Calculated properties

Measurements on unstrained ZnIn2Se4 (I-4) find a volume of 26.60 Å³/atom (diffraction). vdW-DF3-opt1 gives ZnIn2Se4 (P-42m) (-2% (001) biaxial strain) a cell volume per atom of 26 Å³ per atom.
PBEsol predicts that LaIrSb (P63/mmc) (keeping the LaNiSb lattice) has an average DOS within approximately ±0.2 eV of the Fermi level of 0.931 states/eV per atom, an orientationally averaged unscreened plasma frequency of 4.272 eV, a Drude plasma frequency for light polarized in the basal plane of 4.359 eV, a c-axis Drude plasma frequency of 4.093 eV, a ρ0λ averaged over transport directions of 11.36 10⁻¹⁶ Ω m² and an in-plane ρ0 × λ (⊥ c) of 11.94 10⁻¹⁶ Ω m².